Task: estimate the a learned potential, harmonic, on a structure that the potential relaxed and DFT didn't result for LiLaS2 (space group P3m1).
Answer: lowest zone-center optical phonon frequency (MLIP, imaginary shown as negative) 141 1/cm, ω$_{max}$(Γ) (MLIP, no LO-TO splitting) 408 1/cm, lowest cell-doubling zone-boundary phonon frequency (MLIP, imaginary modes shown as negative) 19 1/cm, MLIP minimum phonon frequency ω$_{min}$ (negative if imaginary, otherwise 0) 0 1/cm, highest phonon frequency from a machine-learned interatomic potential 480 1/cm and average vibrational frequency calculated with a machine-learned force field 198 1/cm

Task: estimate the PET-OMAD, harmonic (on a structure that the potential relaxed and DFT didn't) result for tetragonal NaInGeTe$_4$ (space group I$\bar{4}$, #82) (element: In).
Answer: lowest zone-center optical phonon frequency (MLIP, imaginary shown as negative) 40 1/cm, ω$_{max}$(Γ) (MLIP, no LO-TO splitting) 223 1/cm, lowest cell-doubling zone-boundary phonon frequency (MLIP, imaginary modes shown as negative) 13 1/cm, MLIP minimum phonon frequency ω$_{min}$ (negative if imaginary, otherwise 0) 0 1/cm, highest phonon frequency from a machine-learned interatomic potential 231 1/cm and average vibrational frequency calculated with a machine-learned force field 110 1/cm

Task: estimate the PET-OMAD, harmonic (on a structure that the potential relaxed and DFT didn't) result for rhombohedral CsCu$_2$SCl (space group R$\bar{3}$m, #166) (element: Cu).
Answer: lowest zone-center optical phonon frequency (MLIP, imaginary shown as negative) 32 1/cm, ω$_{max}$(Γ) (MLIP, no LO-TO splitting) 430 1/cm, lowest cell-doubling zone-boundary phonon frequency (MLIP, imaginary modes shown as negative) 6 1/cm, MLIP minimum phonon frequency ω$_{min}$ (negative if imaginary, otherwise 0) 0 1/cm, highest phonon frequency from a machine-learned interatomic potential 430 1/cm and average vibrational frequency calculated with a machine-learned force field 145 1/cm

Task: estimate the PET-OMat, harmonic (on a structure that the potential relaxed and DFT didn't) result for AgBaVSe4 (space group I-4) (element: Ba).
Answer: lowest zone-center optical phonon frequency (MLIP, imaginary shown as negative) -27 1/cm, ω$_{max}$(Γ) (MLIP, no LO-TO splitting) 345 1/cm, lowest cell-doubling zone-boundary phonon frequency (MLIP, imaginary modes shown as negative) -27 1/cm, MLIP minimum phonon frequency ω$_{min}$ (negative if imaginary, otherwise 0) -27 1/cm and highest phonon frequency from a machine-learned interatomic potential 357 1/cm

Task: estimate the a learned potential, harmonic, on a structure that the potential relaxed and DFT didn't result for monoclinic NaBiTi$_2$O$_6$ (bismuth sodium titanate) (space group P2$_1$/m, #11).
Answer: lowest zone-center optical phonon frequency (MLIP, imaginary shown as negative) -165 1/cm, ω$_{max}$(Γ) (MLIP, no LO-TO splitting) 819 1/cm, lowest cell-doubling zone-boundary phonon frequency (MLIP, imaginary modes shown as negative) -108 1/cm, MLIP minimum phonon frequency ω$_{min}$ (negative if imaginary, otherwise 0) -165 1/cm and highest phonon frequency from a machine-learned interatomic potential 819 1/cm

Task: estimate the a learned potential, harmonic, on a structure that the potential relaxed and DFT didn't result for orthorhombic Ca$_4$BiTe$_2$I (space group Cmmm, #65).
Answer: lowest zone-center optical phonon frequency (MLIP, imaginary shown as negative) 45 1/cm, ω$_{max}$(Γ) (MLIP, no LO-TO splitting) 226 1/cm, lowest cell-doubling zone-boundary phonon frequency (MLIP, imaginary modes shown as negative) 35 1/cm, MLIP minimum phonon frequency ω$_{min}$ (negative if imaginary, otherwise 0) 0 1/cm, highest phonon frequency from a machine-learned interatomic potential 228 1/cm and average vibrational frequency calculated with a machine-learned force field 117 1/cm

Q: What does a learned potential, harmonic, on a structure that the potential relaxed and DFT didn't give for orthorhombic Li$_5$Sn$_6$ (space group Immm, #71)?
A: The lowest zone-center optical phonon frequency (MLIP, imaginary shown as negative) is -23 1/cm, the ω$_{max}$(Γ) (MLIP, no LO-TO splitting) is 370 1/cm, the lowest cell-doubling zone-boundary phonon frequency (MLIP, imaginary modes shown as negative) is -47 1/cm, the MLIP minimum phonon frequency ω$_{min}$ (negative if imaginary, otherwise 0) is -47 1/cm and the highest phonon frequency from a machine-learned interatomic potential is 374 1/cm.

Task: estimate the a learned potential, harmonic, on a structure that the potential relaxed and DFT didn't result for hexagonal NbReSi (space group P$\bar{6}$2m, #189).
Answer: lowest zone-center optical phonon frequency (MLIP, imaginary shown as negative) 100 1/cm, ω$_{max}$(Γ) (MLIP, no LO-TO splitting) 477 1/cm, lowest cell-doubling zone-boundary phonon frequency (MLIP, imaginary modes shown as negative) 72 1/cm, MLIP minimum phonon frequency ω$_{min}$ (negative if imaginary, otherwise 0) 0 1/cm, highest phonon frequency from a machine-learned interatomic potential 512 1/cm and average vibrational frequency calculated with a machine-learned force field 233 1/cm

Q: What does a learned potential, harmonic, on a structure that the potential relaxed and DFT didn't give for monoclinic Li$_2$MgF$_4$ (space group C2/m, #12)?
A: The lowest zone-center optical phonon frequency (MLIP, imaginary shown as negative) is 59 1/cm, the ω$_{max}$(Γ) (MLIP, no LO-TO splitting) is 614 1/cm, the lowest cell-doubling zone-boundary phonon frequency (MLIP, imaginary modes shown as negative) is 74 1/cm, the MLIP minimum phonon frequency ω$_{min}$ (negative if imaginary, otherwise 0) is 0 1/cm, the highest phonon frequency from a machine-learned interatomic potential is 698 1/cm and the average vibrational frequency calculated with a machine-learned force field is 346 1/cm.

Task: estimate the a learned potential, harmonic, on a structure that the potential relaxed and DFT didn't result for AgReO4 (space group Pnma).
Answer: lowest zone-center optical phonon frequency (MLIP, imaginary shown as negative) 28 1/cm, ω$_{max}$(Γ) (MLIP, no LO-TO splitting) 1001 1/cm, lowest cell-doubling zone-boundary phonon frequency (MLIP, imaginary modes shown as negative) 16 1/cm, MLIP minimum phonon frequency ω$_{min}$ (negative if imaginary, otherwise 0) 0 1/cm, highest phonon frequency from a machine-learned interatomic potential 1002 1/cm and average vibrational frequency calculated with a machine-learned force field 344 1/cm
In experiments on AgReO4 (I41/a), the highest zone-centre phonon is 943 cm⁻¹ (powder, Raman).

Task: estimate the a learned potential, harmonic, on a structure that the potential relaxed and DFT didn't result for hexagonal YNiIr$_3$Ga (space group P$\bar{6}$m2, #187) (element: Y).
Answer: lowest zone-center optical phonon frequency (MLIP, imaginary shown as negative) 44 1/cm, ω$_{max}$(Γ) (MLIP, no LO-TO splitting) 316 1/cm, lowest cell-doubling zone-boundary phonon frequency (MLIP, imaginary modes shown as negative) -40 1/cm, MLIP minimum phonon frequency ω$_{min}$ (negative if imaginary, otherwise 0) -40 1/cm and highest phonon frequency from a machine-learned interatomic potential 332 1/cm

Q: What does PET-MAD, harmonic (on a structure that the potential relaxed and DFT didn't) give for monoclinic Mg$_2$TaN$_3$ (space group C2/m, #12)?
A: The lowest zone-center optical phonon frequency (MLIP, imaginary shown as negative) is 38 1/cm, the ω$_{max}$(Γ) (MLIP, no LO-TO splitting) is 753 1/cm, the lowest cell-doubling zone-boundary phonon frequency (MLIP, imaginary modes shown as negative) is -27 1/cm, the MLIP minimum phonon frequency ω$_{min}$ (negative if imaginary, otherwise 0) is -27 1/cm and the highest phonon frequency from a machine-learned interatomic potential is 790 1/cm.

Task: estimate the a learned potential, harmonic, on a structure that the potential relaxed and DFT didn't result for tetragonal Li$_2$Ta$_8$Au$_3$H$_7$ (space group I$\bar{4}$m2, #119) (element: H).
Answer: lowest zone-center optical phonon frequency (MLIP, imaginary shown as negative) 28 1/cm, ω$_{max}$(Γ) (MLIP, no LO-TO splitting) 1468 1/cm, lowest cell-doubling zone-boundary phonon frequency (MLIP, imaginary modes shown as negative) -28 1/cm, MLIP minimum phonon frequency ω$_{min}$ (negative if imaginary, otherwise 0) -28 1/cm and highest phonon frequency from a machine-learned interatomic potential 1511 1/cm